First-principles data

CsCl-type TaMo by SevenNet-0 (machine-learned potential) → V/N 16.9 Å³ per atom
1T-TiSe2 [P-3m1], -2.4% biaxial strain in the (0001) plane by PBE+D3(BJ) → V/N 19.8 Å³ per atom; vs experimental value: unstrained TiSe2 (P-3m1): volume 21.60 Å³/atom (diffraction)
hcp Cu [P63/mmc], +1% biaxial strain in the (0001) plane by PBEsol → V/N 11.5 Å³ per atom; vs experimental value: unstrained Cu (Fm-3m): volume 11.81 Å³/atom (diffraction)
trigonal ordered Si₀.₅Sn₀.₅ [P3m1], (0001) in-plane biaxial strain of +3% by MACE-MPA-0 (machine-learned potential) → V/N 28.4 Å³ per atom
tetragonal ordered Hf₀.₆Zr₀.₄O₂ [I4/mmm], (001) in-plane biaxial strain of +1.5% by PBEsol → V/N 10.9 Å³ per atom
tetragonal MoSiC₂ [P4̄m2] by LDA → V/N 11.6 Å³ per atom
orthorhombic AlB₃P₄ [Imm2] by PBE+D3(BJ) → V/N 17.0 Å³ per atom
trigonal Ga₂AlPAs₂ [P3m1], (112̄0) in-plane biaxial strain of -1.5% by MACE-MPA-0 (machine-learned potential) → V/N 22.1 Å³ per atom
orthorhombic ordered ZnS₀.₅Se₀.₅ [Ima2] by MACE-MPA-0 (machine-learned potential) → V/N 21.9 Å³ per atom
HgZnF4 [Cmmm] by LDA → V/N 13.5 Å³ per atom
TiSi2-type TiGe₂, (001) in-plane biaxial strain of -2.25% by r2SCAN → V/N 15.3 Å³ per atom; vs experimental value: unstrained TiGe2 (Fddd): volume 15.97 Å³/atom (diffraction)
rhombohedral ordered AlP₀.₅As₀.₂₅Sb₀.₂₅ [R3m] by GFN1-xTB (tight binding) → V/N 22.2 Å³ per atom
orthorhombic In₃P₂As [Imm2], under uniaxial strain of +4.5% in the [100] direction by GFN1-xTB (tight binding) → V/N 27.4 Å³ per atom
tetragonal PbSnTe₂ [P4/mmm], under uniaxial strain of +1.6% in the [001] direction by WC → V/N 32.6 Å³ per atom
orthorhombic ScGaAlN₃ [Imm2], (001) in-plane biaxial strain of +1% by PET-MAD-S 1.6+D3(BJ) (machine-learned potential) → V/N 9.7 Å³ per atom
double perovskite Cs₂NaBiI₆ by PET-MAD-S 1.6 (machine-learned potential) → V/N 46.8 Å³ per atom
spinel CdAl₂O₄ [Fd3̄m] by LDA → V/N 10.3 Å³ per atom
trigonal TaNb₂CN₂ [P3m1] by PBEsol → V/N 10.8 Å³ per atom
alpha-Si₃N₄, under uniaxial strain of -2.4% in the [112̄0] direction by PBE → V/N 10.5 Å³ per atom; vs experimental value: unstrained Si3N4 (P31c): volume 10.49 Å³/atom (diffraction)
InAlO3 [P63/mmc], +1% biaxial strain in the (0001) plane by PBEsol → V/N 11.1 Å³ per atom
tetragonal Ti₄CN₃ [P4/mmm], under uniaxial strain of -2% in the [001] direction by GFN1-xTB (tight binding) → V/N 9.3 Å³ per atom
SnGe7 [P3m1] by PBEsol → V/N 24.9 Å³ per atom
cubic perovskite CaHfO3 [Pm-3m], at 12 GPa by PBE → V/N 13.1 Å³ per atom
TiRuO4 [P-421m], +1% uniaxial strain along [001] by PBE → V/N 10.7 Å³ per atom
rhombohedral ordered Ga₀.₅Al₀.₅Sb [R3m] by PBEsol → V/N 29.0 Å³ per atom
alpha-PbO2-type TiO₂ by LDA → V/N 9.9 Å³ per atom; vs experimental value: TiO2 (P42/mnm): volume 10.39 Å³/atom (300 K, diffraction)
InGa2Sb3 [Imm2] by PET-MAD-S 1.6 (machine-learned potential) → V/N 30.8 Å³ per atom
hexagonal B₂NP [P6̄m2] by rev-vdW-DF2 → V/N 12.3 Å³ per atom
tetragonal ordered SrZr₀.₅Ti₀.₅O₃ [I4/m], at a pressure of 8 GPa by PBE → V/N 12.6 Å³ per atom
rhombohedral PbOsAs₂ [R3m], at a pressure of 4 GPa by PET-OMat-S (machine-learned potential) → V/N 25.2 Å³ per atom
orthorhombic AuAgGa₄ [Pmn2₁] by PBEsol → V/N 17.6 Å³ per atom
tetragonal HfZrTiGeO₈ [I4̄] by PBEsol → V/N 10.5 Å³ per atom